Simulation summary

When monoclinic ZrSn2S6 in C2/m, #12 is calculated with optB86b-vdW, the theoretical minimum direct band gap is 0.522 eV. We ran SG4 on ZrWMoN2 in Cc and found that its DOS within ~0.2 eV of EF is 0.437 states/eV per atom. In experiments on WO3 (P21/c), the volume is 13.24 Å³/atom (diffraction). When cubic WO3 is calculated with r2SCAN meta-GGA, the atomic volume is 13.7 Å3/atom. We ran r2SCANh+SOC on rhombohedral ordered In0.4Al0.6P in R3m, #160 (fixed In2Al3As5 cell) and found that its theoretical minimum direct band gap is 2.048 eV.